Simulation summary

Calculations on fluorite-type AuGa2 with HSE06+D3 yield an elastic stiffness c33 of 123 GPa, an elastic stiffness c44 of 37.6 GPa and an elastic stiffness c66 of 37.6 GPa.
With revTPSS, we obtain for Nb5Si3 in I4/mcm a cell volume per atom of 15.9 Å³ per atom. In the lab, it shows a volume of 15.91 Å³/atom (diffraction).
With HSE06+D3, we obtain for wulfenite (lead(II) molybdate) in I41/a, No. 88 (remark: D3 may have made this false) a calculated direct band gap of 3.93 eV.
With B3LYP, we obtain for Ag2PdO2 in Immm a ΔHf of -0.31 eV/atom.